First-principles data

## SiGe [P-6m2], +2.4% biaxial strain in the (0001) plane
DFT-r2SCAN results
E(ε) − E(0): 15.39 meV atom⁻¹
mean in-plane normal stress in the tension-positive convention: 4.729 GPa

## B₂NP [P-4m2, tetragonal], biaxially strained by -1% in the (001) plane
DFT-r2SCAN results
remark: doubtful
conduction-band effective mass: 0.32 mₑ

## ordered Ga₀.₂₅Al₀.₇₅N [P3m1, trigonal]
PBE0 results
computed min. direct gap: 5.431 eV
experimental value: Ga0.25Al0.75N (alloy, P63mc): band gap 5.2 eV (film, doped, 295 K, photoluminescence)

## ordered Ga₀.₅Al₀.₅P [P3m1, trigonal]
DFT-PBEsol results
c13: 41.72 GPa
c33: 181.7 GPa
c44: 38.71 GPa
Hill-averaged Poisson ratio: 0.266
Vickers hardness (empirical model): 7.236 GPa
aggregate compressional wave velocity V_P: 6.797 km s⁻¹

## beta-HGaO2 [Pmn21]
DFT-PBE results
conduction-band effective mass: 0.29 mₑ

## 2H-SnS2 [P-3m1], +2% biaxial strain in the (0001) plane
PBE+D3(BJ) results
volume: 23.0 Å³/atom

## GaAlN2 [P3m1], +1.2% biaxial strain in the (0001) plane
r2SCAN+D3(BJ) results
conduction-band effective mass: 0.24 mₑ

## Ba₂N [R-3m, rhombohedral]
DFT-PBEsol results
volume: 33.3 Å³/atom
experimental value: volume 35.03 Å³/atom (293 K, diffraction)